{"formula": "TiMnO3", "sg": "R3c", "xc": "PBE0", "calculated minimum vertical band gap [eV]": 3.951, "largest single-site spin moment (m_max) [μ_B]": 4.141, "experiment": "ordered moment = 3.9 μB (for Mn, at 2 K, by neutron diffraction)"}
{"formula": "NbSn2S5Se", "sg": "P3m1, no. 156", "case": "-0.75% [11-20] uniaxial strain", "xc": "LDA", "DOS near EF (about ±0.2 eV) [states/eV per atom]": 0.278}